## orthorhombic Al5Ni2Tb (space group Immm, no. 71)
r2SCAN results
formation energy: -0.6 eV per atom

## elpasolite F6K2LiSc
r2SCAN0 results
formation energy: -3.7 eV per atom

## monoclinic copper(II) chloroaluminate (CuAl2Cl8) (space group P21/c, no. 14)
r2SCAN+rVV10 results
formation energy: -1.5 eV per atom

## wurtzite BP (space group P63mc)
HSE06 results
formation energy: -0.5 eV per atom
measured: BP (cubic, F-43m): formation enthalpy -27.6 kcal/mol (298 K)

## Ta3B8 (space group Cmmm)
r2SCAN results
formation energy: -0.6 eV per atom

## monoclinic Bi2CuMnO6 (space group P21/c, no. 14)
r2SCAN results
formation energy: -1.4 eV per atom

## La5Zn14 (space group Cmmm)
PBE results
formation energy: -0.3 eV per atom

## hexagonal BiCaLi (space group P-62m, no. 189)
HSE06 results
formation energy: -0.9 eV per atom

## Ca5Ni2B3N5 (space group P4mm)
PBE results
formation energy: -0.9 eV per atom

## cubic Fe2RhSn (space group F-43m, no. 216)
PBE results
formation energy: -0.1 eV per atom

## tetragonal Be2GaNi3 (space group P4/mmm, no. 123)
r2SCAN results
formation energy: -0.4 eV per atom

## tetragonal Cr2O6Sb (space group P42/mnm, no. 136)
PBE+U results
formation energy: -2.0 eV per atom

## cubic lithium perchlorate (LiClO4) (space group P-43m, no. 215)
r2SCAN results
formation energy: -0.6 eV per atom
measured: LiClO4 (Pnma): formation enthalpy -381 kJ/mol, or -0.6581 eV/atom (298.15 K, evaluated thermochemical table)

## monoclinic NaOSb (space group P21/m, no. 11)
r2SCAN results
formation energy: -1.2 eV per atom

## rhombohedral H9Mn2OsRb3 (space group R-3m, no. 166)
r2SCAN+rVV10 results
formation energy: -0.2 eV per atom

## trigonal GeI2Sb (space group P-3m1, no. 164)
r2SCAN+rVV10 results
formation energy: -0.2 eV per atom

## MgMnO3 ilmenite
r2SCAN+rVV10 results
formation energy: -2.5 eV per atom

## Er2Si2O7 (space group C2/m)
PBE results
formation energy: -3.2 eV per atom

## triclinic Ca6O30Si7Sn5 (space group P-1, no. 2)
r2SCANh results
formation energy: -2.8 eV per atom

## tetragonal BaGd2O5Pt (space group P4/mbm, no. 127)
PBE results
formation energy: -2.6 eV per atom

## monoclinic CaO7Rb (space group Pm, no. 6)
r2SCAN results
formation energy: -1.0 eV per atom

## hexagonal BMn4Y (space group P6/mmm, no. 191)
r2SCAN results
formation energy: -0.2 eV per atom

## O3-NaO2Ti (space group R-3m, no. 166)
r2SCAN+U results
formation energy: -2.7 eV per atom

## monoclinic tetraphosphorus heptaoxide (P4O7) (space group P21/c, no. 14)
r2SCAN+rVV10 results
formation energy: -1.8 eV per atom